Calculated properties

MoW2Te2Se4 (space group Amm2, #38) by r2SCAN+D4 → volume 25.0 Å³ per atom
YNiSb (space group F-43m) by r2SCAN+rVV10 → density 7.13 g/cm³, energy above competing phases -60 meV/atom, cohesive energy 5.01 eV/atom
CuPdTbP2 (space group I-4m2, #119) by a learned potential, at 300 K with vibrations, on a structure that the potential relaxed and DFT didn't → volume at 300 K with vibrations by a learned potential 15.89 Å³ per atom
AlNa2RbH6 (space group R3m, #160) by hybrid DFT (HSE06) → theoretical band gap 3.32 eV
Ba3Ra (space group Pm-3m, #221) by DFT (r2SCAN) → energy of formation 0.03 eV per atom
tin monoxide (space group Pnma, #62) by optB86b-vdW → theoretical band gap 1.50 eV [lab value: SnO (P4/nmm): band gap 0.7 eV]
yttrium hydride oxide (space group P4/nmm, #129) by DFT (r2SCAN) → net moment 0.00 μB per atom
RhK3As (space group P4/nmm, #129) by DFT (r2SCAN) → mean absorption of a small sphere in water from 700 to 1350 nm 35.4 μm² per μm³, mean absorption of a small sphere in water from 400 to 700 nm 36.6 μm² per μm³
Cs2AgSbBr6 double perovskite (space group Fm-3m) by hybrid DFT (HSE06) → theoretical least direct gap 2.66 eV
K2CaH2F2 (space group I4/mmm) by r2SCAN+rVV10 → density 1.98 g/cm³, energy above competing phases 27 meV/atom, cohesive energy 3.49 eV/atom
CaCuBi (space group P63/mmc) by DFT (r2SCAN) → net moment 0.00 μB per atom
Y2AsO4N3 (space group P-1, #2) by r2SCAN+rVV10 (remark: without LO-TO splitting) → top optical phonon 2225 cm⁻¹
cesium metaphosphate (space group Pnma, #62) by r2SCAN+rVV10 → energy of formation -2.48 eV per atom [lab value: CsPO3 (P21/c): formation enthalpy -1241 kJ/mol (298.15 K, National Bureau of Standards evaluation)]
matlockite lead chlorofluoride by DD-r2SCANH with spin-orbit coupling → excess of the least direct gap over the band gap by DD-r2SCANH 0.08 eV
MgCa3Li8F16 (space group I4/mmm, #139) by DFT (r2SCAN) → density 2.93 g/cm³, energy above competing phases 30 meV/atom, cohesive energy 4.79 eV/atom
InMgSc (space group P-62m, #189) by DFT (r2SCAN) → net moment 0.00 μB per atom